DFT results

crystal, space group, theory, result, experiment
Ni4O5, C2/m, HSE06 hybrid DFT, E_g (HSE06) 0.00 eV, -
TiS, Pm-3m, DFT (PBE), formation energy from the elements -1.11 eV per atom, "TiS (NiAs type, P63/mmc): formation enthalpy = -271.96 kJ/mol (298 K)"
Ba2Ca(BO3)2, C2/m, DFT (PBE), volume per atom 14.2 Å³ per atom, volume = 13.76 Å³/atom (diffraction)
Mn5PtSn2, "P4/mmm, No. 123", r2SCAN meta-GGA, volume per atom 16.7 Å³ per atom, -